DFT results

## orthorhombic W3Al2O12
rVV10 results
ΔHf: -2.56 eV per atom

## LuNiSi3 [Cmmm]
DFT-PBEsol results
ΔHf: -0.74 eV per atom

## ZrSeS [P3m1]
DFT-r2SCAN results
ΔHf: -1.69 eV per atom

## seligmannite CuPbAsS3
vdW-DF-cx results
ΔHf: -0.34 eV per atom

## WAg2O4 [Pnn2]
rVV10 results
ΔHf: -1.41 eV per atom
experimental value: WAg2O4 (phase not stated): formation enthalpy = -1.37 eV/atom (298 K)

## YCu [Pm-3m]
DFT-PBEsol results
ΔHf: -0.23 eV per atom
experimental value: formation enthalpy = -39 kJ/mol

## phenacite-type Zn2GeO4
PBE+D3 results
ΔHf: -1.56 eV per atom

## AlB2-type CrB2 [P6/mmm]
r2SCANh results
ΔHf: -0.30 eV per atom
experimental value: formation enthalpy = -30 kcal/mol (298 K)

## LiBa4Ta3O12 [P63mc]
PBE0 results
ΔHf: -3.09 eV per atom

## SbTeI [C2/m]
OFR2 results
ΔHf: -0.23 eV per atom
experimental value: formation enthalpy = -55.9 kJ/mol (at 298 K, by electromotive force measurements)

## GaLiO2 [Pna21]
DFT-PBE results
ΔHf: -2.01 eV per atom

## ZnEu2Ge2OS6 [P-421m]
optB88-vdW results
ΔHf: -1.34 eV per atom